Computed values

PBEsol run on half-Heusler LiAlGe finished: volume per atom = 17.6 Å^3/atom; vs observed: volume 17.81 Å³/atom (293 K, diffraction)
r2SCAN run on tetragonal SrScNiAs2 (I-4m2) finished: volume per atom = 21.7 Å^3/atom
rigid-ion Morse (force field) run on monoclinic Ca2Zr3O8 (C2/m) (remark: without LO-TO splitting) finished: highest optical phonon frequency at Γ = 782 1/cm
r2SCAN+SOC run on orthorhombic Al4Sb3Se (Pmm2) finished: ΔEf = -0.11 eV/atom
GW (G0W0 from HSE06) run on trigonal Se (P3121) finished: calculated minimum direct band gap = 2.080 eV; vs observed: smallest direct gap 1.95 eV (at an unstated temperature)
r2SCAN run on orthorhombic ScZr4Cd (Cmmm) (remark: doubtful: it relaxed to a cell whose proportions differ from the given one's by over 8%) finished: incompressibility = 78 GPa
r2SCAN run on tetragonal Rb2WOCl5 (I4mm), ε = +1.5% along [001], all other strain components zero finished: average nearest-neighbor distance ⟨dNN⟩ = 2.502 Å, shortest O–X distance (X in the first shell) = 1.705 Å, distance from oxygen to the furthest atom in its first coordination sphere = 1.705 Å
WC run on orthorhombic TiWRu2 (Cmcm) finished: near-Fermi-level density of states (DOS, window half-width ≈ 0.2 eV) = 0.956 states/eV per atom